Simulation summary

| Crystal | Space group | Theory | Theoretical bandgap energy [eV] | experimental value |
|---|---|---|---|---|
| I7LiO18 | P3 | HSE06 hybrid DFT | 3.61 | - |
| As4Pd7Rb2 | R-3m | r2SCAN meta-GGA | 0.00 | - |
| KTaS3 | Pnma | HSE06 hybrid DFT | 1.62 | - |
| Ba3O12Os2Ti2 | Pn-3m | r2SCAN meta-GGA | 0.00 | - |
| MgMoO4 | Amm2 | HSE06 hybrid DFT | 5.90 | MgMoO4 (C2/m): optical gap 4.97 eV (the energy at which the edge's Urbach tails converge, from 100 to 500 K, by optical absorption, on a single crystal) |
| KBeAs | P63/mmc | r2SCAN meta-GGA | 1.33 | - |
| Si4BiAs5 | P-3m1 | r2SCAN+rVV10 | 0.24 | - |
| CdMn4Se5 | I-4 | r2SCAN+rVV10 | 2.22 | - |
| MnSc2Se4 | Fd-3m | r2SCAN meta-GGA | 1.30 | - |
| GeOsS | Pmn2_1 | HSE06 hybrid DFT | 1.42 | - |
| CeF6Ni | R-3 | r2SCAN+U | 2.09 | - |
| KTaCl6 | I-4 | HSE06 hybrid DFT | 3.95 | - |
| MgNiSi | P4/nmm | r2SCAN meta-GGA | 0.00 | - |
| MnTaO3F | Pc | r2SCAN+U | 2.98 | - |
| Li2HfO3 | C2/c | HSE06 hybrid DFT | 6.02 | - |
| Ca2CuO3 | Pmmm | r2SCAN meta-GGA | 0.89 | Ca2CuO3 (Immm): band gap 1.7 eV (electron spectroscopy) |
| Se5SnTl2 | I4/mcm | HSE06 hybrid DFT | 1.03 | - |
| Lu4N2Se3 | C2/m | HSE06 hybrid DFT | 2.30 | - |
| I2NU | Immm | r2SCAN+rVV10 | 0.75 | - |
| LiSbSn3Te5 | R3m | r2SCAN+rVV10 | 0.16 | - |
| TlYS2 | R-3m | HSE06 hybrid DFT | 2.06 | - |
| CsSbCl6 | F-43m | HSEsol | 3.17 | - |
| AuCO3Rb | Pmma | HSE06+D3 | 1.97 | - |
| FLi4N | R-3m | HSE06 hybrid DFT | 1.94 | - |